crystal  space group  system  observed  theory  remark  result
rhombohedral Zr3TaC2N2  R-3m  -  -  HSE06 hybrid DFT  -  D(E) averaged from about 0.4 eV below to about 0.4 eV above E_F 0.258 states/eV per atom
monoclinic ordered Ru2Si2.25Ge0.75  C2  -  -  r2SCAN meta-GGA  -  average distance from Ge to its 2 nearest neighbors 2.399 Å; average distance from Si to its 2 nearest neighbors 2.361 Å
wurtzite magnesium telluride  -  point defect Hf_Mg, sublattice concentration 1/18  -  r2SCAN+D3(BJ)  -  total magnetic moment per cell 2 μ_B; highest spin magnetic moment among all atomic sites 1.135 μ_B
Fe3RuCo2Ni2  Fmm2  -  -  DFT (PBEsol)  -  D(E) averaged from about 0.4 eV below to about 0.4 eV above E_F 1.265 states/eV per atom; DOS spin polarization near E_F 6.32 %; highest spin magnetic moment among all atomic sites 2.411 μ_B; energy relative to the composition-weighted average of Ru2CoNi and Fe2CoNi in their Pmmm forms 1.408 meV/atom
triclinic HfCr3C2N2  P-1  -  -  r2SCAN meta-GGA  -  average volume per atom 9.3 Å^3/atom
monoclinic Y2TaNbO8  P2  -  -  DFT (PBEsol)  -  ρ 6.652 g/cm^3; average nearest-neighbor distance 1.973 Å; lattice parameter a 5.098 Å; lattice parameter b 5.406 Å; unit-cell edge length c 5.283 Å; lattice parameter β (conventional cell) 96.48 °
tetragonal Ba4Sn3O10  I4/mmm  point defect Pb_Sn (site 2 of 2), sublattice concentration 1/6  -  GAM  doubtful: it includes the strain energy of another functional's geometry  substitution energy 2.70 eV
monoclinic Sn2OF5  C2/m  point defect Cl_O, sublattice concentration 1/4  -  SOGGA  doubtful: it includes the strain energy of another functional's geometry  substitution energy 3.25 eV
tetragonal K3FeO2  P41212  -  a = 6.042, c = 14.027 Å (X-ray powder diffraction)  DFT (PBEsol)  -  lattice parameter a 6.045 Å; unit-cell edge length c 14.30 Å
monoclinic BaH4O2Br2  C2/c  (001) surface, 15.2-Å-thick slab  -  r2SCAN+D3(BJ)-ATM  -  surface energy γ 0.29 J m-2
monoclinic NaLa2TlSeS3  Pm  -  -  PET-OMat-S (machine-learned potential)  -  bulk modulus K 36 GPa
hexagonal Ag5Se  P-62m  -  -  r2SCAN+rVV10  -  D(E) averaged from about 0.4 eV below to about 0.4 eV above E_F 0.206 states/eV per atom
orthorhombic Na2FeSe2  Ibam  point defect Cu_Fe, sublattice concentration 1/6  -  DFT (PBEsol)  not the ground state  theoretical gap between the highest occupied and lowest unoccupied levels 0.198 eV
tetragonal V2RhPd2  I4/mmm  (101) surface, 8.0-Å-thick slab  -  r2SCAN+D3(BJ)  doubtful  D(E) averaged from about 0.2 eV below to about 0.2 eV above E_F 0.802 states/eV per atom; DOS spin polarization near E_F 4.44 %; highest spin magnetic moment among all atomic sites 2.048 μ_B
trigonal Ga3Bi2SbSe6Te3  P31m  -  -  DFT-LDA  doubtful: it includes the strain energy of another functional's geometry  formation energy from the elements -0.28 eV per atom
tetragonal FeSb2O6  P42/mnm  -  -  r2SCAN meta-GGA  -  lattice parameter a 4.686 Å; unit-cell edge length c 9.415 Å; ρ 6.351 g/cm^3; average nearest-neighbor distance 2.012 Å; minimum atomic pair distance r_min 2.002 Å
tetragonal ordered Sr0.5Ca0.5Bi3  P4/mmm  -  -  r2SCAN+SOC  -  D(E) averaged from about 0.4 eV below to about 0.4 eV above E_F 0.540 states/eV per atom
orthorhombic ordered Hg0.25Zn0.75S  Pmn21  point defect Bi_S (site 2 of 3), sublattice concentration 1/16  -  PBEsol+U  -  total magnetic moment per cell 0.997 μ_B; highest spin magnetic moment among all atomic sites 0.364 μ_B
tetragonal La2Pt4GaAl3  P-4m2  neutral point defect H_i, periodic cell with 40 atoms  -  DFT (PBEsol)  -  D(E) averaged from about 0.4 eV below to about 0.4 eV above E_F 0.665 states/eV per atom
Mn2CoAl  F-43m  Ge substituting for Mn (next to 4 Co and 4 Mn), 1 in 16  -  r2SCAN+rVV10  -  total magnetic moment per cell 61 μ_B; highest spin magnetic moment among all atomic sites 3.662 μ_B
cubic BaPt4In  F-43m  point defect Cs_Ba, sublattice concentration 1/4  -  r2SCAN meta-GGA  -  D(E) averaged from about 0.4 eV below to about 0.4 eV above E_F 0.395 states/eV per atom
L10 VRh  -  point defect Ni_Rh, sublattice concentration 1/16  -  PET-OMat-S (machine-learned potential)  -  substitution energy 0.39 eV
Zr3AlN  -  slab cut parallel to the (110) plane, thickness ≈ 10 Å, In substituted for the outermost Al  -  r2SCAN meta-GGA  -  E_vac − E_F 3.43 eV
tetragonal Ti2Pd2GaBi  I-42d  (110) surface, 6.5-Å-thick slab  -  r2SCAN+D3(BJ)  -  surface energy γ 1.86 J m-2
monoclinic barium stannate  C2/c  (010) surface, 10.4-Å-thick slab  BaSnO3 (Pm-3m): ionisation energy = 7.01 eV  mBEEF  -  VBM depth below vacuum 4.50 eV
Ba7YAu2Ga2  Cm  middle pair  -  DFT (PBEsol)  -  D(E) averaged from about 0.4 eV below to about 0.4 eV above E_F 0.933 states/eV per atom; pairwise interaction energy ΔE_int (positive = repulsive) 0.080 eV
tetragonal La2Ni2In  P4/mbm  (100) surface, 7.5-Å-thick slab  -  r2SCAN meta-GGA  -  E_vac − E_F 2.57 eV
NiCu2Al2  -  slab cut parallel to the (0001) plane, ≈10-Å-thick layer, indices in the ordered crystal's lattice basis  -  WC  -  D(E) averaged from about 0.2 eV below to about 0.2 eV above E_F 0.611 states/eV per atom
NaH4AsO5  P21/m  Sn substituting for As, 1 in 4  -  r2SCAN meta-GGA  -  total magnetic moment per cell 1 μ_B; highest spin magnetic moment among all atomic sites 0.842 μ_B
monoclinic Ni4Cu  C2/m  -  -  PBEsol+SOC  -  net magnetic moment μ 0.41 Bohr magnetons per atom
orthorhombic ordered Ga0.75Al0.25N  Fmm2  -  Ga0.75Al0.25N (alloy, amorphous): optical gap = 4.1 eV (film, from transmission cutoff near 300 nm, UV-visible transmission)  HISS+SOC  -  theoretical maximum bandgap in the neighbourhood of the Fermi energy 4.649 eV; theoretical gap between the highest occupied and lowest unoccupied levels 4.649 eV
orthorhombic TeSe  P212121  (001) surface, 5.6-Å-thick slab  bulk Se0.5Te0.5 (alloy, P3121): optical gap = 0.75 eV (approximate, nominal composition, optical absorption)  DFT-LDA  -  theoretical bandgap energy 0.94 eV